MoO<sub>3</sub> (molybdenum trioxide) (Cmcm, orthorhombic) (+1% uniaxial strain along [010]) was studied in r2SCAN+rVV10, where its a equals 3.749 angstrom, its lattice parameter b equals 14.10 angstrom, its unit-cell edge length c equals 3.729 angstrom, its ρ equals 4.851 g cm⁻³, its ⟨d<sub>NN</sub>⟩ equals 1.793 angstrom and its minimum first-shell distance around Mo equals 1.669 angstrom. In experiments on unstrained MoO3 (molybdite, orthorhombic, Pnma), the density is 4.692 g/cm³ (294 K).
Within HSE06, Pb5 S1 Se2 Te2 (Imm2, orthorhombic) (+0.5% uniaxial strain along [010]) is found to have an a of 4.422 angstrom, a lattice parameter b of 6.330 angstrom, a unit-cell edge length c of 22.16 angstrom, a ρ of 7.931 g cm⁻³, a ⟨d<sub>NN</sub>⟩ of 3.070 angstrom and a minimum first-shell distance around Pb of 2.996 angstrom.
epsilon-titanium monoxide was studied in r2SCAN, where its a equals 4.978 angstrom, its unit-cell edge length c equals 2.868 angstrom, its ρ equals 5.170 g cm⁻³, its ⟨d<sub>NN</sub>⟩ equals 2.008 angstrom, its minimum first-shell distance around Ti equals 1.963 angstrom and its first-shell Ti bond distance (max.) equals 2.097 angstrom. Experimentally, it has a = 4.994, c = 2.877 Å (single crystal, X-ray diffraction). Experimentally, TiO (NaCl-related) has a density of 4927 kg/m³.
In5Ga2As2Sb5 (R3m) was studied in r2SCAN, where its a equals 4.463 angstrom, its unit-cell edge length c equals 76.68 angstrom, its ρ equals 5.546 g cm⁻³, its ⟨d<sub>NN</sub>⟩ equals 2.684 angstrom, its minimum first-shell distance around In equals 2.643 angstrom and its first-shell In bond distance (max.) equals 2.849 angstrom.
Within r2SCAN, TiHfN2 (R-3m) (at 4 GPa) is found to have an a of 3.102 angstrom, a unit-cell edge length c of 15.04 angstrom, a ρ of 10.11 g cm⁻³, a ⟨d<sub>NN</sub>⟩ of 2.177 angstrom, a minimum first-shell distance around Hf of 2.205 angstrom and a first-shell Hf bond distance (max.) of 2.205 angstrom.
Within PBEsol, Al1 As1 Ga1 P1 (P3m1, trigonal) is found to have an a of 3.923 angstrom, a unit-cell edge length c of 6.455 angstrom, a ρ of 3.910 g cm⁻³, a ⟨d<sub>NN</sub>⟩ of 2.387 angstrom, a minimum first-shell distance around Al of 2.385 angstrom and a first-shell Al bond distance (max.) of 2.468 angstrom.
Within r2SCAN, Pd8Se7S (P1) (at 3 GPa) is found to have an a of 6.663 angstrom, a lattice parameter b of 6.710 angstrom, a unit-cell edge length c of 6.868 angstrom, a ρ of 7.767 g cm⁻³, a ⟨d<sub>NN</sub>⟩ of 2.401 angstrom and a minimum first-shell distance around Pd of 2.328 angstrom.
Within r2SCAN, the W-Pd compound WPd<sub>7</sub> (I4/mmm, tetragonal) is found to have an a of 3.931 angstrom, a unit-cell edge length c of 15.49 angstrom, a ρ of 12.88 g cm⁻³ and a ⟨d<sub>NN</sub>⟩ of 2.722 angstrom.
Within r2SCAN, tetragonal molybdenum monoboride (at 4 GPa) is found to have an a of 3.103 angstrom, a unit-cell edge length c of 16.90 angstrom, a ρ of 8.717 g cm⁻³, a ⟨d<sub>NN</sub>⟩ of 2.081 angstrom, a minimum first-shell distance around Mo of 2.304 angstrom and a first-shell Mo bond distance (max.) of 2.497 angstrom. Measurements on MoB (tetragonal, I41/amd) at ambient pressure find a = 3.11, c = 16.95 Å. Measurements on MoB (α, tetragonal, I41/amd) at ambient pressure find a density of 8.77 g/cm³.
monoclinic bismuth oxide (-2% uniaxial strain along [100]) was studied in r2SCAN, where its a equals 5.763 angstrom, its lattice parameter b equals 8.290 angstrom, its unit-cell edge length c equals 7.497 angstrom, its ρ equals 9.328 g cm⁻³, its ⟨d<sub>NN</sub>⟩ equals 2.158 angstrom and its minimum first-shell distance around Bi equals 2.133 angstrom. Experimentally, Bi2O3 (monoclinic alpha, P21/c) has a = 5.849, b = 8.166, c = 7.51 Å (P21/c setting, on the paper's own axes). Experimentally, unstrained Bi2O3 (monoclinic, P21/c) has a density of 9200 kg/m³.
the Cu-Ag compound CuAg<sub>5</sub> (Cmmm, orthorhombic) (-1.5% biaxial strain in the (001) plane) was studied in r2SCAN, where its a equals 3.966 angstrom, its lattice parameter b equals 11.87 angstrom, its unit-cell edge length c equals 4.141 angstrom, its ρ equals 10.27 g cm⁻³, its ⟨d<sub>NN</sub>⟩ equals 2.768 angstrom and its minimum first-shell distance around Cu equals 2.759 angstrom.
Within r2SCAN+D3(BJ), Ti2Pt3S3Se7 (P3m1) (at 3 GPa) is found to have an a of 3.590 angstrom, a unit-cell edge length c of 26.16 angstrom, a ρ of 7.561 g cm⁻³, a ⟨d<sub>NN</sub>⟩ of 2.471 angstrom, a minimum first-shell distance around Ti of 2.445 angstrom and a first-shell Ti bond distance (max.) of 2.565 angstrom.
ferroelectric thiourea (CH<sub>4</sub>N<sub>2</sub>S) (at 1 GPa) was studied in HSE06+D3, where its a equals 8.336 angstrom, its lattice parameter b equals 5.418 angstrom, its unit-cell edge length c equals 7.144 angstrom, its ρ equals 1.567 g cm⁻³, its ⟨d<sub>NN</sub>⟩ equals 1.138 angstrom and its minimum first-shell distance around N equals 1.010 angstrom. In the lab, CH4N2S (Pmc21) shows a = 8.519 Å (123 K, diffraction, on the paper's own axes).
Within PBEsol, Co2 Ge1 Ru1 Si2 (Amm2, orthorhombic) (-1% uniaxial strain along [001]) is found to have an a of 2.870 angstrom, a lattice parameter b of 4.051 angstrom, a unit-cell edge length c of 12.00 angstrom, a ρ of 8.276 g cm⁻³, a ⟨d<sub>NN</sub>⟩ of 2.425 angstrom and a minimum first-shell distance around Si of 2.397 angstrom.
Within r2SCAN, Ca4 Ge1 Ni4 Si3 (R3, rhombohedral) (+1.5% biaxial strain in the (0001) plane) is found to have an a of 8.800 angstrom, a unit-cell edge length c of 10.46 angstrom, a ρ of 3.920 g cm⁻³, a ⟨d<sub>NN</sub>⟩ of 2.457 angstrom, a minimum first-shell distance around Ca of 2.905 angstrom and a first-shell Ca bond distance (max.) of 3.811 angstrom.
Within r2SCAN+rVV10, alpha-lead(II) oxide (P4/nmm, tetragonal) (-2% uniaxial strain along [110]) is found to have an a of 3.938 angstrom, a unit-cell edge length c of 5.096 angstrom, a ρ of 9.380 g cm⁻³, a ⟨d<sub>NN</sub>⟩ of 2.306 angstrom, a minimum first-shell distance around Pb of 2.306 angstrom and a first-shell Pb bond distance (max.) of 2.306 angstrom. Experimentally, unstrained PbO (litharge, P4/nmm) has a density of 9.14 g/cm³ (printed as specific gravity). Experimentally, unstrained PbO (tetragonal, P4/nmm) has a = 3.976, c = 5.023 Å.
Within r2SCAN, Ge1 P1 Zr3 (Cmcm, orthorhombic) is found to have an a of 3.739 angstrom, a lattice parameter b of 11.45 angstrom, a unit-cell edge length c of 9.385 angstrom, a ρ of 6.236 g cm⁻³ and a ⟨d<sub>NN</sub>⟩ of 2.563 angstrom.
C<sub>18</sub>H<sub>4</sub>I<sub>4</sub>N<sub>4</sub>S<sub>4</sub> (P-1, triclinic) (at 4 GPa) was studied in r2SCAN+rVV10, where its a equals 6.296 angstrom, its lattice parameter b equals 7.367 angstrom, its unit-cell edge length c equals 10.33 angstrom, its ρ equals 3.369 g cm⁻³, its ⟨d<sub>NN</sub>⟩ equals 1.410 angstrom and its minimum first-shell distance around N equals 1.300 angstrom.
As3 Co2 Fe2 P1 Pd4 (Fmm2, orthorhombic) was studied in r2SCAN, where its a equals 7.327 angstrom, its lattice parameter b equals 7.376 angstrom, its unit-cell edge length c equals 11.99 angstrom, its ρ equals 9.336 g cm⁻³, its ⟨d<sub>NN</sub>⟩ equals 2.280 angstrom and its minimum first-shell distance around P equals 2.180 angstrom.
NbWMn2 (Fm-3m) was studied in r2SCAN, where its a equals 6.024 angstrom, its ρ equals 11.75 g cm⁻³ and its ⟨d<sub>NN</sub>⟩ equals 2.608 angstrom.
Within r2SCAN, ZrNbSi2 (P-6m2) (at 5 GPa) is found to have an a of 3.905 angstrom, a unit-cell edge length c of 5.293 angstrom, a ρ of 5.709 g cm⁻³, a ⟨d<sub>NN</sub>⟩ of 2.542 angstrom and an average distance from the Si site to its 8 nearest neighbors of 2.623 angstrom.
the Mn-Rh-Cd compound MnRh<sub>2</sub>Cd<sub>4</sub> (P4/mmm, tetragonal) was studied in r2SCAN, where its a equals 4.449 angstrom, its unit-cell edge length c equals 6.564 angstrom, its ρ equals 9.080 g cm⁻³ and its ⟨d<sub>NN</sub>⟩ equals 2.737 angstrom.
the Zr-Ti-Zn compound ZrTi<sub>2</sub>Zn<sub>3</sub> (P4/mmm, tetragonal) was studied in PBEsol, where its a equals 3.153 angstrom, its unit-cell edge length c equals 9.549 angstrom, its ρ equals 6.701 g cm⁻³ and its ⟨d<sub>NN</sub>⟩ equals 2.707 angstrom.
Nb<sub>12</sub>O<sub>29</sub> (niobium oxide) (C2/m, monoclinic) (-0.8% biaxial strain in the (100) plane) was studied in r2SCAN, where its a equals 20.88 angstrom, its lattice parameter b equals 3.786 angstrom, its unit-cell edge length c equals 15.63 angstrom, its ρ equals 4.591 g cm⁻³, its ⟨d<sub>NN</sub>⟩ equals 1.862 angstrom and its minimum first-shell distance around O equals 1.751 angstrom. When Nb12O29 (C2/m) is measured, a = 20.717 Å (diffraction, on the paper's own axes).